First-principles data

Formula, Symmetry, System, Method, Remark, Result, observed
silver niobium oxide, "Pbcm, No. 57", -, r2SCAN, -, a 5.571 angstrom; cell parameter along the c axis 15.580 angstrom, "a = 5.547, b = 5.604, c = 15.642 Å (polycrystal, 295 K, on the paper's own axes)"
rock-salt sodium fluoride, "Fm-3m, No. 225", structure from r2SCAN relaxation, "AFQMC, under hydrostatic pressure", "in a supercell of 8 atoms, carried to the infinite crystal by the RPA", bulk modulus 57 GPa, "bulk modulus 46.5 GPa (NaCl structure, 298 K, adiabatic)"
beta-ruthenium tetraphosphide, "P-1, No. 2", -, B3LYP, -, computed energy band gap 2.3 eV, "band gap 0.64 eV (h, triclinic, powder, 400 to 550 K, thermal gap, twice the resistivity activation energy, resistivity vs temperature)"
cubic europium titanium oxide, -, -, HSE06, in its own antiferromagnetic order, magnetic moment per atom 0.0 μB/atom, "EuTiO3 (I4/mcm): saturation moment per atom 1.386 μB (powder, in a saturating field, 1.3 K, saturation magnetisation above 1.4 T)"
tetragonal Na3PS4, P-421c, -, r2SCAN, the highest polar mode's, TO(Γ) frequency 560 cm-1, -
iron(II) aluminate spinel, -, -, PBE+U, -, bulk modulus 184 GPa, "bulk modulus 210.3 GPa (hercinite, adiabatic)"
orthorhombic silicon diselenide, "Ibam, No. 72", -, vdW-DF2, -, volume per atom 31 Å^3/atom, volume 28.28 Å³/atom (diffraction)
O'3-NaNiO2, C2/m, -, MS2, -, volume per atom 10 Å^3/atom, volume 9.98 Å³/atom (diffraction)
Cd1 Cs1 Gd1 Se3, "Cmcm, No. 63", using the r2SCAN-rVV10 relaxed structure, HSE06, -, computed energy band gap 3.1 eV, "band gap 2.6 eV (single crystal, (010) face)"
Cd3 Cs2 Te4, "Ibam, No. 72", -, AM05, -, volume per atom 39 Å^3/atom, volume 37.08 Å³/atom (diffraction)
triphylite (lithium ferrophosphate), -, -, HSE06+D3, D3 may have made this false, computed energy band gap 4.1 eV, -
Ge1 In2 Na2 S6, "Cc, No. 9", -, vdW-DF3-opt2, -, volume per atom 25 Å^3/atom, "volume 25.07 Å³/atom (293 K, diffraction)"